First-principles data

natisite-type Li2TiSiO5 by r²SCAN+U => computed band gap 4.02 eV
orthorhombic Na2AgAs [Cmcm, No. 63] by r2SCAN meta-GGA => atomic volume 22.7 A^3/atom; vs expt.: Na2AgAs (C2221): volume 22.60 Å³/atom (diffraction)
rhombohedral RbLa(CO3)2 [R-3m, No. 166] by r2SCAN meta-GGA => atomic volume 16.3 A^3/atom
hexagonal LaTe [P63/mmc, No. 194] by r²SCAN+rVV10 => density 6.40 g/cm3, density of states at the Fermi level 0.636 per eV per atom; vs expt.: LaTe (cubic, Fm-3m): density 6.68 g/cm³ (theoretical density)
LiVP2O7 [P21] by r²SCAN+U => net spin moment 0.18 μ_B/atom
tetragonal Pt2Ag2Au5In3 [P4/mmm, No. 123] by r2SCAN meta-GGA => incompressibility 133 GPa
rhombohedral CdIBr [R3m, No. 160] by r²SCAN+D4 => atomic volume 33.0 A^3/atom
LuMn2B2 [I4/mmm] by r2SCAN meta-GGA => largest local moment 2.67 μB, magnetization 0.00 T, absolute value of the spin polarization at E_F 0.0 %, E(lowest non-FM order) − E(FM) -185 meV per magnetic atom